Calculated properties

BiCuSn3Se5 (No. 156) by DFT-r2SCAN => bulk modulus 54 GPa
Mg2HgCdS4 (No. 121), temperature: 300 by Boltzmann equation in r2SCAN => Tr(κ_L)/3 at 300 K from DFT (r2SCAN) and the Boltzmann transport equation 3.85 W m⁻¹ K⁻¹, minimum over directions of the r2SCAN lattice thermal conductivity (LTC) at 300 K 2.05 W m⁻¹ K⁻¹, κ_ph anisotropy (most conductive over least conductive direction) at T = 300 K in r2SCAN 2.3, mean fractional phonon linewidth ⟨Γ/ω⟩ at T = 300 K from r²SCAN 2.2 %, off-diagonal share of the lattice thermal conductivity at 300 K from r2SCAN Boltzmann transport 3.34 %
NbON (Pbca) by DFT-HSE06 => calculated minimum vertical gap between the valence and conduction bands 2.73 eV [experimental value: NbON (P21/c): optical gap 2.1 eV (at an unstated temperature, on a film)]
Pd2AgHg (100) (No. 123) by DFT-r2SCAN => surface formation energy 1.1 J m⁻²
Li2Ag4Te3 (20-1) (No. 14) by r2SCAN+D4 (remark: perhaps lowered by a distortion) => surface formation energy 0.4 J m⁻²
Ga2Te5 (Pnnm) by r2SCAN+rVV10 => calculated bandgap energy 1.1 eV [experimental value: Ga2Te5 (I4/m): smallest direct gap 1.36 eV (film, optical absorption corrected for scattering)]
Mn2NiAl2B2 (No. 10) by DFT-r2SCAN => enthalpy of formation -0.4 eV atom⁻¹
SiSF8 (No. 11) by DFT-HSE06 => calculated minimum vertical gap between the valence and conduction bands 7.72 eV